r2SCAN gives FeZn2Al6 (space group P-62m, No. 189) ((0001)-plane biaxial strain: -0.5%) a lattice constant a of 7.054 Å, a lattice constant c of 3.018 Å, a density of 4.449 g/cm³, a mean distance to the nearest neighbour of 2.512 Å, a shortest distance from Fe to its first shell of neighbours of 2.420 Å and a longest distance from Fe to its first shell of neighbours of 2.567 Å.
PBEsol gives Li3Sn (space group Fm-3m, No. 225) a lattice constant a of 6.504 Å, a density of 3.368 g/cm³ and a mean distance to the nearest neighbour of 2.816 Å.
r2SCAN predicts that NiSi2P3 (space group Imm2, No. 44) (-3% [001] uniaxial strain) has a lattice constant a of 3.546 Å, a lattice constant b of 11.17 Å, a lattice constant c of 5.127 Å, a density of 3.398 g/cm³, a mean distance to the nearest neighbour of 2.195 Å and a shortest distance from Si to its first shell of neighbours of 2.235 Å. In experiments on NiSi2P3 (Imm2), a = 3.505, b = 11.071, c = 5.307 Å (X-ray diffraction, on the paper's own axes).
r2SCAN gives NiAl4 (space group I4/m, No. 87) a lattice constant a of 6.099 Å, a lattice constant c of 3.832 Å, a density of 3.882 g/cm³, a mean distance to the nearest neighbour of 2.669 Å, a shortest distance from Al to its first shell of neighbours of 2.659 Å and a longest distance from Al to its first shell of neighbours of 2.806 Å.